DFT results

BaSrBiSbO₆ (space group R3) by HSE => theoretical largest eigenvalue gap in the neighborhood of the Fermi level 3.116 eV, theoretical electronic gap between occupied and empty levels 3.116 eV
Ta₂CN (space group P6̄m2), oxygen incorporated on the nitrogen sublattice (site 2 of 2), doped with 8.33% oxygen by r²SCAN => unit-cell edge length a 2.989 Å, lattice constant c 23.01 Å, average of the 6 shortest interatomic distances from the doping site 2.282 Å, volumetric strain based on volume per atom 0.101 %
La₄N₂SSe₂ (space group C2/m), (010) facet, 8.0 Å thick film by HSE => VBM depth below vacuum 3.91 eV
TaMo3 (space group P4/nmm) by r²SCAN => unit-cell edge length a 3.178 Å, lattice constant c 12.80 Å, mass per unit volume 12.04 g/cm3, mean nearest-neighbour distance 2.736 Å, separation of the closest pair of atoms 2.717 Å
Ta₄Nb₃V (space group P4/mmm), neutral niobium-on-vanadium antisite, 32-atom supercell by optB88-vdW => electronic density of states near the Fermi level (within about 0.4 eV) 1.424 states/eV per atom
Hf₂ZrPd₉ (space group P4/mmm), neutral palladium-site vacancy (site 2 of 4), 24-atom supercell by SOGGA (remark: doubtful: the average over energy may be far from the value at the Fermi level itself, and can even change the other way) => electronic density of states near the Fermi level (within about 0.4 eV) 0.516 states/eV per atom
HfGeO4 (space group I41/a), Cu substituting for Ge, 1 in 4 by WC => cell spin magnetic moment 1 μB, highest spin moment of any atom 0.296 μB
PbBiO₂Cl (space group Cmcm) by PET-MAD-S 1.6+D3(BJ) (machine-learned potential) => volume 19.3 A^3/atom; vs experiment: volume 19.49 Å³/atom (diffraction)
IrCoCuAl (space group F4̄3m), (110) facet, 6.2 Å thick film by PBEsol+DMFT => maximum long-time d-shell magnetic moment in the paramagnetic phase 1.528 μB, maximum instantaneous local moment of a d shell 1.792 μB, quasiparticle mass enhancement 4.052
HfAu4Ga (space group Cmmm), (100) surface, 4.9 Å film by HSE12s => theoretical electronic band gap 0.00 eV
PdNi₅ (space group P3̄m1), (112̄0) facet, 7.6 Å thick film by MACE-MPA-0 (machine-learned potential) => E_surf 2.36 J/m²
NbSnS₂Se₂ (space group P3̄m1) by rVV10 => electronic density of states near the Fermi level (within about 0.4 eV) 0.354 states/eV per atom
Sc₂HfRh₉ (space group P4/mmm) by HISS => electronic density of states near the Fermi level (within about 0.4 eV) 0.549 states/eV per atom
Sr₃Sc₂Cu₂O₅Se₂ (space group I4/mmm), bismuth incorporated on the selenium sublattice, substitution level 1/4 by HSE (remark: doubtful: it includes the strain energy of another functional's geometry) => ΔE_sub 2.87 eV
In₅AlP₄Sb₂ (space group Cm) by PET-MAD-S 1.6 (machine-learned potential) => volume 27.7 A^3/atom
LaH₂Cl, neutral lanthanum-site vacancy in a sheet, 72-atom supercell by r²SCAN => cell spin magnetic moment 1 μB, highest spin moment of any atom 0.052 μB
Ti₈Ta₂Al₄C₅Cl (space group Cm), dopants on mutually distant sites by r²SCAN => electronic density of states near the Fermi level (within about 0.4 eV) 0.408 states/eV per atom
Pb5STe4 (space group C2/m), (100) surface, 12.9 Å film by PET-MAD-S 1.6 (machine-learned potential) => E_surf 0.29 J/m²
PdAu₂Al₆ (space group Immm), (001) facet, 19.0 Å thick film by HSE => theoretical electronic band gap 0.00 eV
CaNiPt₃O₈ (space group R3̄m) by GGA-PBEsol => highest spin moment of any atom 1.581 μB
GaAl₂PSb₂ (space group Cm), (010) facet, 8.4 Å thick film by HSE => mean nearest-neighbour distance 2.448 Å, vertical distance between the film's topmost and bottommost nuclei 7.010 Å, separation of the closest pair of atoms 2.319 Å
BaNb₂O₆ (barium metaniobate) (space group Pbam), iridium incorporated on the niobium sublattice, substitution level 1/8 by r²SCAN => cell spin magnetic moment 2 μB, highest spin moment of any atom 0.907 μB
NaCaCoH₆ (space group F4̄3m), (110) facet, 4.9 Å thick film by GGA-PBEsol => VBM depth below vacuum 4.51 eV
Sn₄Se₃S₅, isolated sheet by HSE06@PBE (remark: doubtful) => conduction band minimum below the vacuum level 4.99 eV